Compound	Space group	Case	Theory	Remark	Work function [eV]	measured
Sc2InN(0 0 1) surface	Cmcm	d_slab = 9.0 Å	r2SCAN meta-GGA	-	3.4	-
SrPtIn	P213	(001) surface, 7.0 Å film	HISS	-	3.8	-
ScInO(10-11) surface	R-3m	d_slab = 11.8 Å	DFT (PBEsol)	-	3.5	-
Sr2Pt2Al3(0 0 1) surface	C2/m	d_slab = 6.5 Å	DFT-LDA	-	3.3	-
4Hb-tantalum disulfide	-	freestanding sheet, 3-layer	HSE06+D3(BJ)	-	5.1	TaS2 (P-3m1): work function = 5.2 eV
Sr2YS3(10-10) surface	P-3m1	d_slab = 10.5 Å	DFT (PBEsol)	-	3.1	-
SrMg3La2	P4/mmm	(101) surface, 15.1 Å film	DFT (PBEsol)	-	3.0	-
AgBrCl	-	neutral Ag vacancy defect in a sheet, periodic cell with 36 atoms	DFT (PBEsol)	-	6.5	-
RuPtNi3Al5(1 1 0) surface	P4mm	d_slab = 8.4 Å	DFT (PBEsol)	-	4.9	-
Pt5AgZn6	Cmmm	(010) surface, 12.0 Å film	HSE06 hybrid DFT	-	4.7	-
Cu8In(1 0 0) surface	I4/mmm	d_slab = 15.5 Å	HSE03	-	4.2	-
NbPt	-	(100)-oriented slab, roughly 9 Å in thickness, outermost Nb sites occupied by Ti	SCAN+rVV10	-	4.6	-
AuCoS2(10-10) surface	R-3m	d_slab = 5.7 Å	DFT (PBEsol)	-	5.2	-
ZrTi2In5(1 0 0) surface	I4/mmm	d_slab = 4.3 Å	r2SCAN meta-GGA	-	4.0	-
ScHf3Te8	C2/m	freestanding sheet, 1 monolayer	optB88-vdW	doubtful	5.4	-
Mo3Ru5(11-20) surface	P-6m2	d_slab = 4.1 Å	HISS	-	3.9	-